DFT results

formula & space group & case & functional & result & experiment \\
\hline
double perovskite OsLuBa$_{2}$O$_{6}$ & - & - & r²SCAN & mean atomic volume 14 Å3/atom & - \\
AlFeCs$_{2}$O$_{4}$ & Pmn2$_{1}$ & - & GGA-PBE & ρ 4.64 g cm⁻³; decomposition energy (negative if stable) 59 meV/atom; energy of cohesion 4.71 eV per atom & - \\
Pt$_{5}$NiCo & Amm2 & - & r²SCAN & max. atomic moment 2.32 μB; magnetic polarization J 0.53 T; abs(P(E$_{F}$)) 27 %; E(lowest non-FM order) − E(FM) 3 meV per magnetic atom & - \\
Th$_{2}$N$_{2}$S & P$\bar{3}$m1 & - & r2SCAN+rVV10 & net spin moment 0.0 μ_B/atom & - \\
TiGa2 & Cmcm & - & r²SCAN & mean atomic volume 16 Å3/atom & - \\
AlRuMn & Cmmm & - & GGA-PBE & ΔH$_{f}$ -0.4 eV per atom & - \\
Li3IrO4 & Cmmm & - & r²SCAN & mean atomic volume 9 Å3/atom & - \\
Ba$_{2}$OS & R$\bar{3}$m & - & r²SCAN & ΔH$_{f}$ -2.5 eV per atom & - \\
ScLuF$_{6}$ & Fm$\bar{3}$m & - & r2SCAN0 & mean atomic volume 18 Å3/atom & - \\
ordered K$_{0.5}$Na$_{0.5}$F & I4$_{1}$/amd & - & HSE & ΔH$_{f}$ -2.8 eV per atom & - \\
K4Au5Bi & C2/m & - & r²SCAN & ΔH$_{f}$ -0.4 eV per atom & - \\
GaCrVC & P6$_{3}$mc & - & r²SCAN & ΔH$_{f}$ -0.3 eV per atom & - \\
ilmenite-type VCuO$_{3}$ & R$\bar{3}$ & - & r²SCAN & mean atomic volume 10 Å3/atom & - \\
Ga$_{3}$CrTi$_{4}$ & I4/mcm & double counting: fixed, kelvin: 600 & PBEsol+DMFT at 600 K with a fixed double counting, paramagnetic & DMFT bandgap E$_{g}$ in the PM phase 0.0 eV; m*/m$_{band}$ (DMFT) 1.4; γ per formula unit (DMFT) 34.1 mJ/(mol K²); largest dynamically screened local magnetic moment along a single axis in the paramagnetic phase (DMFT) 0.9 μB; max. local √⟨m_z²⟩ (DMFT) 2.36 μB & - \\
AuCuBr$_{4}$ & P1 & - & r2SCAN+D4 & mean atomic volume 28 Å3/atom & - \\
AuSnF6 & P-1 & - & r²SCAN & ΔH$_{f}$ -2.0 eV per atom & - \\
ZrNiBeZn & F-43m & - & r2SCAN+rVV10 & mean atomic volume 13 Å3/atom & - \\
Rh$_{3}$Fe$_{5}$ & Im$\bar{3}$m & - & r²SCAN & net spin moment 2.3 μ_B/atom & - \\
KCd4P3 & Cmcm & - & the learned potential PET-MAD, at its own relaxed structure and not DFT's & equilibrium volume predicted by a machine-learned interatomic potential 25.71 Å3/atom; MLIP formation energy (MLIP-relaxed structures) -0.272 eV per atom; machine-learned force field energy above the hull of competing phases at MLFF-optimised geometries 39 meV/atom & KCd4P3 (R-3m): volume = 24.20 Å³/atom (200 K, diffraction) \\
Mn$_{3}$Li$_{5}$F$_{12}$ & P$\bar{1}$ & - & r²SCAN & ΔH$_{f}$ -3.0 eV per atom & - \\
TiBa$_{4}$Ge$_{3}$O$_{12}$ & P1 & - & HSE & calculated minimum direct band gap 5.71 eV; ρ 4.83 g cm⁻³; decomposition energy (negative if stable) 36 meV/atom & - \\
CuTl$_{2}$O$_{4}$ & Cmce & - & r²SCAN & ΔH$_{f}$ -0.7 eV per atom & - \\
aleksite (Bi$_{2}$PbTe$_{2}$S$_{2}$) & - & - & rev-vdW-DF2 & mean atomic volume 30 Å3/atom & - \\
CdI2-type TiCl$_{2}$ & - & - & r²SCAN & ρ 2.84 g cm⁻³; decomposition energy (negative if stable) 10 meV/atom; energy of cohesion 4.23 eV per atom & density = 3.13 g/cm³ (298 K, printed as relative density) \\